First-principles data

At the DFT (PBEsol) level, intermetallic Ni2Pt (P-3m1) shows a cell volume per atom of 12.3 A^3/atom.
According to DFT (PBEsol), InAl3N3P (Pm) (-1.5% biaxial strain in the (001) plane) has a cell volume per atom of 13.4 A^3/atom.
According to PET-OMat-S (machine-learned potential), La2NbVO8 (lanthanum niobium vanadium oxide) (I-4m2) has a cell volume per atom of 16.3 A^3/atom.
According to DFT (PBEsol), ordered Hg0.25Zn0.75Se0.75Te0.25 (P3m1) has a cell volume per atom of 25.3 A^3/atom.
At the r2SCAN meta-GGA level, Na2HfO3 (sodium hafnate) (C2/c) shows a cell volume per atom of 14.7 A^3/atom.
At the SOGGA level, intermetallic Ta4Mo (C2/m) shows a cell volume per atom of 17.1 A^3/atom.
At the WC level, Tl3TeBr (C2/m) (-1.5% biaxial strain in the (100) plane) shows a cell volume per atom of 34.8 A^3/atom.
At the r2SCAN meta-GGA level, Al4NPAs2 (P-42m) shows a cell volume per atom of 18.4 A^3/atom.
At the SevenNet-0 (machine-learned potential) level, TiMo2RuN4 (P-3m1) shows a cell volume per atom of 10.2 A^3/atom.
According to r2SCAN meta-GGA, intermetallic TiTaCu (P4/nmm) (at 6 GPa) has a cell volume per atom of 14.9 A^3/atom.
According to PET-MAD-S 1.6 (machine-learned potential), Tl2SnPbS3 (Cm) has a cell volume per atom of 28.3 A^3/atom.
At the rVV10 level, H3F2 (P1) shows a cell volume per atom of 11.2 A^3/atom.
At the rVV10 level, Ge4AsP3Se4 (P1) shows a cell volume per atom of 24.8 A^3/atom.
According to HSE06 hybrid DFT, Cu2TiS3 (copper titanium sulfide) (C2/m) has a cell volume per atom of 17.3 A^3/atom.
At the r2SCAN+D3(BJ) level, BClBrI (P21/m) (at 2 GPa) shows a cell volume per atom of 27.5 A^3/atom.
According to TPSS, FeSi (iron monosilicide) (Pm-3m) has a cell volume per atom of 10.2 A^3/atom.
At the rVV10 level, ordered Bi2Te2Se0.5S0.5 (P2/m) shows a cell volume per atom of 33.4 A^3/atom.
At the CHGNet 0.3.0 (machine-learned potential) level, BaNi2P2 (barium nickel phosphide) (I4/mmm) shows a cell volume per atom of 18.5 A^3/atom.
According to Tersoff (force field), hexagonal-diamond germanium (P6_3/mmc) (+0.8% biaxial strain in the (0001) plane) has a cell volume per atom of 22.9 A^3/atom. In the lab, unstrained Ge (Fd-3m) shows a volume of 22.63 Å³/atom (298 K, diffraction).
At the DFT-LDA level, intermetallic LaGa2Al2 (Fmmm) shows a cell volume per atom of 19.3 A^3/atom.
At the PET-OMAD-S+D3(BJ) (machine-learned potential) level, Ga7P2As3Sb2 (R3m) shows a cell volume per atom of 22.7 A^3/atom.
According to PET-OMat-S (machine-learned potential), ordered ZrS1.75Te0.25 (R3m) has a cell volume per atom of 24.9 A^3/atom.
According to r2SCAN meta-GGA, BiGaO3 (Cm) (+1% biaxial strain in the (001) plane) has a cell volume per atom of 13.2 A^3/atom.
According to DFT (PBEsol), Y2IrSi (yttrium iridium silicide) (Amm2) (-1% uniaxial strain along [001]) has a cell volume per atom of 21.2 A^3/atom.
At the DFT-LDA level, ordered ScClI0.5Br1.5 (P1) shows a cell volume per atom of 28.6 A^3/atom.
At the optPBE-vdW level, LiSc2TaO6 (lithium scandium tantalum oxide) (R3) shows a cell volume per atom of 11.8 A^3/atom.
According to r2SCAN meta-GGA, CaLaPS (R3m) has a cell volume per atom of 26.0 A^3/atom.
According to HSE06+D3, In3Ga3Se2STe3 (P1) has a cell volume per atom of 30.0 A^3/atom.
At the DFT (PBEsol) level, FeN2 (iron pernitride) (Pnnm) shows a cell volume per atom of 7.4 A^3/atom.
According to MACE-MPA-0 (machine-learned potential), intermetallic AuSn2 (R-3m) (remark: doubtful: it relaxed to a cell whose proportions differ from the given one's by over 8%) has a cell volume per atom of 26.2 A^3/atom. In the lab, AuSn2 (Pbca) shows a volume of 23.88 Å³/atom (diffraction).
According to HSE06 hybrid DFT, intermetallic PtCu3 (R-3m) has a cell volume per atom of 13.0 A^3/atom.
At the r2SCAN+SOC level, Rh2Al3 (I4/mmm) shows a cell volume per atom of 13.7 A^3/atom.